r2SCAN+rVV10 run on orthorhombic InAgTeS (I2_12_12_1) finished: atomic volume = 28.4 Å^3/atom
r2SCAN+rVV10 run on trigonal Mg2TeSe (P3m1) finished: atomic volume = 29.6 Å^3/atom
r2SCAN+U run on Na2TiCl4 (Pbam) finished: atomic volume = 22.9 Å^3/atom; vs measured: volume = 22.92 Å³/atom (diffraction)
DFT (r2SCAN) run on YZr9O20 (P1) finished: atomic volume = 11.6 Å^3/atom
DFT (r2SCAN) run on tetragonal Sn2TiO6 (P4_2/mnm) finished: atomic volume = 11.5 Å^3/atom
r2SCAN+rVV10 run on orthorhombic HfP2S6 (Fdd2) finished: atomic volume = 26.1 Å^3/atom
DFT (r2SCAN) run on monoclinic SrHfP2O8 (C2/m) finished: atomic volume = 13.9 Å^3/atom
r2SCAN+U run on monoclinic V4BaO8 (C2/m) finished: atomic volume = 14.6 Å^3/atom
DFT (r2SCAN) run on monoclinic In2Ag5F12 (C2/m) finished: atomic volume = 15.3 Å^3/atom
DFT (r2SCAN) run on tetragonal NbCu2NdBa2O8 (P4/mmm) finished: atomic volume = 13.4 Å^3/atom
r2SCAN+rVV10 run on tetragonal Au2SrSe2 (I4_1/amd) finished: atomic volume = 26.1 Å^3/atom
r2SCAN+U+rVV10 run on triclinic NiSb2F12 (P-1) finished: atomic volume = 12.6 Å^3/atom
r2SCAN+rVV10 run on rhombohedral HgAsP (R3m) finished: atomic volume = 24.7 Å^3/atom
DFT (r2SCAN) run on Lu4Hf3O12 (P-1) finished: atomic volume = 12.6 Å^3/atom
DFT (r2SCAN) run on monoclinic RhAsP (P2_1/c) finished: atomic volume = 16.3 Å^3/atom
DFT (r2SCAN) run on Sc2In (P63/mmc) finished: atomic volume = 23.0 Å^3/atom